Pb4CdSTe4 (R-3m) (pressurized to 2 GPa) was studied in CAM-B3LYP, where its mean atomic volume equals 31.2 Å³/atom. Ni2B (I4/mcm) (-2.4% uniaxial deformation along [001]) was studied in HSE, where its mean atomic volume equals 8.4 Å³/atom. Experiment gives unstrained Ni2B (I4/mcm) a volume of 8.82 Å³/atom (diffraction). Within GGA-PBEsol, ZnLaScCd (F-43m) is found to have a mean atomic volume of 23.7 Å³/atom. SrPdCuGe2 (I-4m2) (pressurized to 16 GPa) was studied in LDA, where its mean atomic volume equals 16.1 Å³/atom.